First-principles data

O6 Pb2 Sn1 Zr1 [P4mm, #99], at p = 7.5 GPa by DFT-PBEsol -> calculated smallest direct gap 2.650 eV
La1 Nb2 O8 Sc1 [C2, #5], keeping the LaYNb2O8 lattice by DFT (LDA) -> calculated smallest direct gap 3.355 eV
rutile SnO2 [P42/mnm, #136] by hybrid DFT (HSE06) -> calculated smallest direct gap 3.011 eV [expt.: band gap 3.6 eV (300 K, optical)]
Cd1 Se1 Te1 Zn1 [Pmm2, #25], biaxially strained by -1% in the (001) plane by HSE06@PBE -> calculated smallest direct gap 1.491 eV
wurtzite AlN [P63mc, #186], uniaxially strained by +0.5% along [1-100] by HSE06@PBE -> calculated smallest direct gap 5.500 eV [expt.: unstrained AlN (P63mc): band gap 6.28 eV]
H2 O3 Se1 [P1, #1], at p = 4 GPa by DFT (LDA) -> calculated smallest direct gap 4.549 eV
Bi1 Sb1 Te3, sheet by DFT-PBE -> calculated smallest direct gap 1.017 eV
Al5 As2 In1 Sb4 [P3m1, #156] by hybrid DFT (HSE06) -> calculated smallest direct gap 1.026 eV
La2 O9 Sc2 Y2 [P3m1, #156], keeping the La2Y2Lu2O9 lattice by DFT (LDA) -> calculated smallest direct gap 2.811 eV
Hf1 O8 Ti1 Zr2 [Cmm2, #35] by hybrid DFT (HSE06) -> calculated smallest direct gap 4.264 eV
S7 Se1 W4 [Pm, #6], uniaxially strained by +1% along [010] by PBE0@PBE -> calculated smallest direct gap 2.601 eV
Ga3 In3 S2 Se4 [Cm, #8], uniaxially strained by -2% along [100] by rev-vdW-DF2 -> calculated smallest direct gap 0.372 eV
Bi4 Ge1 Te7 [P-3m1, #164] by HSE03 -> calculated smallest direct gap 0.635 eV [expt.: band gap 0.22 eV (0 K, intrinsic conductivity against temperature)]
Cr1 S4 W1 [P-6m2, #187] by hybrid DFT (HSE06) -> calculated smallest direct gap 0.721 eV
I2 K1 Tl1 [P4/mmm, #123] by GW (G0W0 from PBE) -> calculated smallest direct gap 4.209 eV
Lu3GeN3O2 [Fmm2] by HSE06@PBE -> calculated smallest direct gap 3.952 eV
Cd1 Se3 Zn2 [P3m1, #156] by HSE06+D3(BJ) -> calculated smallest direct gap 1.750 eV
NaNO2 [Imm2], -3.6% biaxial strain in the (100) plane, other dimensions held by PBE+D4 -> calculated smallest direct gap 2.641 eV [expt.: unstrained NaNO2 (Imm2): optical gap 3.14 eV (293.15 K, optical absorption edge)]
O4 Si1 Sn1 [Cmmm, #65], biaxially strained by +0.8% in the (100) plane by DFT-PBE -> calculated smallest direct gap 1.655 eV
Sb4SeTe5, sheet, +0.5% biaxial strain in its plane by PBE0@PBE -> calculated smallest direct gap 1.776 eV
Ge2 Se1 Sn2 Te3 [Pm, #6] by DFT (r2SCAN) -> calculated smallest direct gap 0.560 eV
Cd1 S3 Te1 Zn3 [P3m1, #156] by GW (G0W0 from PBEsol) -> calculated smallest direct gap 0.866 eV
In1 N6 Sc5 [Cmmm, #65], (001)-plane biaxial strain: -3%, cell clamped out of plane by DFT (LDA) (remark: doubtful: the gap is so narrow that the bands may be crossed or inverted) -> calculated smallest direct gap 0.222 eV
Ga2AlN3 [Immm] by GW (G0W0 from PBE) -> calculated smallest direct gap 2.564 eV [expt.: Ga2AlN3 (alloy, P63mc): band gap 4.09 eV (film, photoluminescence peak)]
S3 Se1 W2, sheet by optB88-vdW -> calculated smallest direct gap 1.887 eV
WMo3S8 [P-6m2], -1% biaxial strain in the (0001) plane by DFT (LDA) -> calculated smallest direct gap 1.706 eV
Al1 N4 Sc3 [Pm, #6], (010)-plane biaxial strain: -3%, cell clamped out of plane by hybrid DFT (HSE06) -> calculated smallest direct gap 2.658 eV
Mg2Si [Fm-3m] by GW (G0W0 from PBE) -> calculated smallest direct gap 2.438 eV [expt.: smallest direct gap 2.27 eV (antifluorite, E0 transition at k = 0, tentative assignment, electroreflectance)]
Mg5 O6 Zn1 [C2/m, #12], (001)-plane biaxial strain: -3%, cell clamped out of plane by PBEsol+D3 -> calculated smallest direct gap 4.375 eV
AlGa3P4 [P-43m], +1.5% biaxial strain in the (001) plane by HSE06@PBE -> calculated smallest direct gap 2.100 eV
Pb4 Se5 Sn1 [I4/mmm, #139], biaxially strained by +2.4% in the (001) plane by hybrid DFT (HSE06) -> calculated smallest direct gap 0.458 eV
Mo4 S5 Se3 [P3m1, #156] by DFT (LDA) -> calculated smallest direct gap 0.962 eV